Calculated properties

Within r2SCAN, the (10-12) facet of GeMn$_{2}$ [P6$_{3}$/mmc, No. 194] is found to have a surface energy of 1.2 J/m2. Within PBEsol+DMFT at 600 K with a fixed double counting, paramagnetic, Ni$_{3}$Ti$_{5}$ [R-3m, No. 166] (double counting: fixed, bands: pbesol, kelvin: 600) is found to have a paramagnet's gap by DMFT of 0.0 eV, a mass enhancement by DMFT of 1.27, an electronic heat capacity coefficient γ by DMFT, per formula unit of 34.5 mJ/(mol K²), a paramagnet's largest lasting local moment along one axis by DMFT of 0.32 μB and a largest instantaneous local moment along one axis by DMFT of 1.67 μB. Within r2SCAN+DMFT on the frontier bands at 300 K, paramagnetic, pyrochlore Lu$_{2}$O$_{7}$V$_{2}$ (bands: r2scan, kelvin: 300) is found to have a paramagnet's gap by DMFT on the frontier bands of 1.97 eV and a paramagnet's lasting local moment along one axis by DMFT on the frontier bands of 1 μB. TiV5 [C2/m] was studied in r2SCAN, where its bulk modulus equals 130 GPa. L21 Co$_{2}$GeZn was studied in r2SCAN+DMFT at 600 K with a fixed double counting, where its magnetic ions' share of the states at the poorer edge of the gap by DMFT, taken as 0 if there is no gap or a wide band sets it equals 0.00 %. Within r2SCAN, the (111) surface of Ho4NiRh3 [Pmmm] (no spin) is found to have a work function of 3.3 eV. Within r2SCAN, the (150) surface of Zr2ZnC [Cmcm] is found to have a surface energy of 1.7 J/m2. Within r2SCAN, hexagonal cesium magnesium chloride is found to have a shear modulus of 8 GPa and a Young's modulus of 21 GPa. AuOsSc$_{2}$ [Fm-3m, No. 225] was studied in r2SCAN, where its bulk modulus equals 148 GPa. alpha-lithium aluminum oxide [R-3m, No. 166] was studied in G0W0 with the Bethe-Salpeter equation (from r2SCAN), where its energy of the lowest direct exciton by G0W0 and the Bethe-Salpeter equation equals 9.45 eV and its calculated binding energy of the exciton that the optical gap counts equals 0.76 eV. Within r2SCAN+rVV10, the (210) facet of CaGeN [P4/nmm, No. 129] is found to have a work function of 3.0 eV. Within r2SCAN+U, ScTiVO4 [P4122] is found to have a bulk modulus of 177 GPa. InPtTi$_{6}$ [Fm-3m, No. 225] (u: 3.8, double counting: fixed, bands: r2scan, kelvin: 600) was studied in r2SCAN+DMFT at 600 K with U = 3.8 eV and a fixed double counting, where its magnetic ions' share of the states at the poorer edge of the gap by DMFT, taken as 0 if there is no gap or a wide band sets it equals 0.00 %. Within r2SCAN, CoFe$_{4}$V [P4/mmm, No. 123] is found to have a density of 7.78 g/cm³, an energy above competing phases of 20 meV/atom, a cohesive energy of 4.81 eV/atom and a states at Fermi level of 0.50 per eV per atom. GeSi2Se6 [C2/c] was studied in a fit to the RPA's screening (on r2SCAN's bands), where its inverse range of the screening equals 1.18 Å⁻¹. Within r2SCAN, alpha-sodium aluminate [R-3m, No. 166] is found to have a bulk modulus of 150 GPa. Al4GeO8 [C2/m] was studied in r2SCAN, where its density equals 3.99 g/cm³, its energy above competing phases equals 16 meV/atom and its cohesive energy equals 6.11 eV/atom. In experiments on Al4GeO8 (phase not stated), the density is 3.63 g/cm³. Within r2SCAN, the (111) surface of V3B2 [P4/mbm] is found to have a surface energy of 3.8 J/m2. Within HSE06, copper pyrovanadate [Fdd2, No. 43] is found to have a calculated band gap of 3.6 eV. In experiments on it, the band gap is 2.13 eV (powder, diffuse reflectance). AlGaSb$_{2}$ [R3m, No. 160] was studied in HSEsol, where its net moment equals 0.0 μB/atom. Within diffusion Monte Carlo on cohesion (with LDA's fixed nodes), Cs2PbCl6 [Fm-3m] is found to have a cohesive energy by diffusion Monte Carlo of 3.04 eV per atom. Within r2SCAN, the (211) facet of C15b LaMgNi$_{4}$ is found to have a surface energy of 1.5 J/m2. Within PBEsol+DMFT at 600 K, paramagnetic, N$_{3}$OTi$_{3}$ [I-43m, No. 217] is found to have a mass enhancement by DMFT of 1.12, an electronic heat capacity coefficient γ by DMFT, per formula unit of 4.4 mJ/(mol K²), an instantaneous local moment by DMFT of 1.322 μB, a lasting local moment by DMFT of 0.05 μB and a paramagnet's gap by DMFT of 0.0 eV. Within r2SCAN+rVV10, Ag$_{2}$CdO$_{4}$Si [I-4, No. 82] is found to have a bulk modulus of 109 GPa. La2NiCoO6 [P21/c] was studied in r2SCAN+U, where its volume equals 11 Å³/atom. Within the RPA on formation and cohesion (on r2SCAN's orbitals), rock-salt tin monoselenide [Fm-3m, No. 225] (remark: from white Sn) is found to have a formation energy by the RPA of -0.449 eV per atom. Experiment gives SnSe (Pnma) a formation enthalpy of -89.96 kJ/mol. PSb$_{3}$Sn$_{2}$Zn$_{2}$ [C2, No. 5] was studied in r2SCAN+rVV10, where its bulk modulus equals 55 GPa. Cd$_{3}$MnS$_{4}$ [P-43m, No. 215] was studied in HSE06, where its volume equals 25 Å³/atom. Within r2SCAN+U, Ag2Mn2Fe(PO4)3 [C2] is found to have a gain of a spin spiral over the lowest collinear order of 0.4 meV per magnetic atom. aluminum metaphosphate [Cc, No. 9] was studied in HSE06, where its calculated band gap equals 7.9 eV. AsRh$_{4}$Si$_{3}$ [Pm, No. 6] was studied in r2SCAN+rVV10, where its shear modulus equals 100 GPa and its Young's modulus equals 258.1 GPa. Within r2SCAN, 6H-Ba$_{3}$ErMn$_{2}$O$_{9}$ (remark: 4f moments left out) is found to have a net moment of 0.3 μB/atom.